formula, space group, system, experiment, functional, remark, result
Ba5Hf4S13, "I4/mmm, no. 139", "substitutional Ca impurity at the Ba site (CaBa) (site 2 of 3), 1 in every 10 substituted", -, DFT (PBEsol), -, computed largest eigenvalue gap in the neighborhood of the Fermi level 0.446 eV; computed occupied-unoccupied gap 0.446 eV
Pd2Au3In3, P31m, "neutral Pd-on-In antisite, 24-atom cell", -, r2SCAN+SOC, -, "near-Fermi-level density of states (DOS, window half-width ≈ 0.4 eV) 0.311 states/eV per atom"
NbGe2 (0001), "P6422, no. 181", thickness t = 13.5 Å, -, DFT (r2SCAN), -, electron work function 4.29 eV
Zn3Ga2Si3N8, Cmm2, "neutral N vacancy (next to 1 Ga, 1 Si and 2 Zn), 32-atom cell", -, DFT (PBEsol), doubtful, net spin magnetic moment per cell 0.333 μ_B; maximum local spin moment 0.037 μ_B
LaFeSi2, Cmcm, "(001) surface, 8.0 Å film", -, DFT (r2SCAN), doubtful, electron work function 3.55 eV
Cu2SiSe3 (100), "Cmc21, no. 36", thickness t = 5.7 Å, -, HISS, -, computed E_g 2.58 eV
MgLa2SnO6, R-3, "(11-20) surface, 8.5 Å film", -, optB88-vdW, -, E_vac − E_VBM 6.03 eV
V3MnGa2C2, "P3m1, no. 156", "neutral C monovacancy (v(C)) (next to 6 V), 32-atom supercell", -, DFT (r2SCAN), -, average outward relaxation of the first-neighbor shell around the defect -0.027 Å; maximum change in position of a host atom 0.044 Å
MgCd2Se2Te (11-20), "P3m1, no. 156", thickness t = 6.6 Å, -, WC, -, computed E_g 1.91 eV
SnGeSeTe (010), "R3m, no. 160", thickness t = 10.4 Å, -, DFT (PBEsol), -, γ_surf 0.39 J/m2
TaNi2P2, "P-3m1, no. 164", -, -, DFT (PBEsol), -, elastic constant C33 309.9 GPa; elastic constant C44 57.12 GPa; Poisson's ratio (Hill) 0.359; polycrystalline longitudinal sound velocity 5.722 km s⁻¹; aggregate shear-wave velocity V_S 2.682 km s⁻¹; Θ_D (elastic) 380.1 K
thortveitite-type Sc2Ge2O7, C2/m, "Co substituting for Ge, 1 in 8", -, DFT (PBEsol), -, net spin magnetic moment per cell 5 μ_B; maximum local spin moment 2.921 μ_B
HgAl2SeTe3, P1, "neutral Al vacancy (site 1 of 2), 35-atom cell, from the pure elements", -, hybrid DFT (HSE06), -, E_f 3.06 eV
FeCo3Pd2 (10-10), "P-3m1, no. 164", thickness t = 4.5 Å, -, r2SCAN+rVV10, -, net spin moment 1.59 μB per atom
TiTaNbRu3, P4mm, "(110) surface, 4.3 Å film", -, DFT (r2SCAN), -, mean nearest-neighbour distance 2.580 Å; geometric slab thickness excluding atomic radii 2.240 Å; shortest interatomic distance 2.572 Å
GeS2 (010), "Fdd2, no. 43", thickness t = 15.0 Å, -, HISS, doubtful: it includes the strain energy of another functional's geometry, γ_surf 0.29 J/m2
Cu3AgNb4O12, "P1, no. 1", -, -, DFT (r2SCAN), -, ΔE_f -2.13 eV/atom
HfV2O7, Pa-3, "Lu substituting for Hf, 1 in 4", -, r2SCAN+D3(BJ)-ATM, -, substitutional energy 2.91 eV
In4NAs3, "P-4m2, no. 115", "substitutional C impurity at the N site (CN), 1 in every 4 substituted", -, SOGGA, doubtful: it includes the strain energy of another functional's geometry, substitutional energy 2.26 eV
CuNi3O4, "Fmmm, no. 69", -, -, RPA@r2SCAN, -, ΔE_f -0.92 eV/atom
AlB2N3, "P63/mcm, no. 193", -, -, N12, doubtful: it includes the strain energy of another functional's geometry, ΔE_f -1.01 eV/atom
beta-MgMoO4, -, "substitutional Cu impurity at the Mg site (CuMg) (site 1 of 2), 1 in every 4 substituted", -, DFT-LDA, doubtful: it includes the strain energy of another functional's geometry, substitutional energy 4.99 eV
Cu8Ge (100), "I4/mmm, no. 139", thickness t = 3.8 Å, -, DFT (r2SCAN), doubtful, "near-Fermi-level density of states (DOS, window half-width ≈ 0.2 eV) 0.352 states/eV per atom"
InN, "F-43m, no. 216", "substitutional Sb impurity at the In site (SbIn), 1 in every 16 substituted", "undoped InN (zincblende, F-43m): band gap 0.61 eV (direct)", hybrid DFT (HSE06), -, computed largest eigenvalue gap in the neighborhood of the Fermi level 0.203 eV; computed occupied-unoccupied gap 0.203 eV
GaAl2P2As, "Cm, no. 8", "neutral P monovacancy (VP) (next to 3 Al and 1 Ga), 36-atom supercell", -, DFT (r2SCAN), -, computed largest eigenvalue gap in the neighborhood of the Fermi level 1.304 eV; computed occupied-unoccupied gap 0.000 eV
HfTaSe3Te, "P3m1, no. 156", -, -, vdW-DF3-opt2, -, "near-Fermi-level density of states (DOS, window half-width ≈ 0.4 eV) 0.376 states/eV per atom"
Ga2SeS, "R3m, no. 160", "nanosheet, 3-layer", -, DFT (r2SCAN), doubtful, E_vac − E_VBM 5.45 eV
Ta7NbC4, "P3m1, no. 156", -, -, GAM, -, computed occupied-unoccupied gap 0.000 eV
YB, Cmcm, "(100) surface, 8.8 Å film", -, HISS, -, electron work function 3.81 eV
ZrSSe, "Pmn21, no. 31", -, "ZrSSe (alloy, P-3m1): band gap 1.32 eV (optical absorption)", rev-vdW-DF2, -, computed largest eigenvalue gap in the neighborhood of the Fermi level 0.565 eV; computed occupied-unoccupied gap 0.565 eV
BaCu2SnS4, "P3121, no. 152", "substitutional As impurity at the S site (AsS) (site 1 of 2), 1 in every 12 substituted", undoped BaCu2SnS4 (P3221): band gap 1.88 eV (UV-vis diffuse reflectance), DFT (r2SCAN), -, computed largest eigenvalue gap in the neighborhood of the Fermi level 0.579 eV; computed occupied-unoccupied gap 0.000 eV
RbCrCl3, "P-1, no. 2", "neutral Cl self-interstitial (Cl(i)), 30-atom supercell", -, DFT (PBEsol), not the ground state, net spin magnetic moment per cell 23 μ_B; maximum local spin moment 3.442 μ_B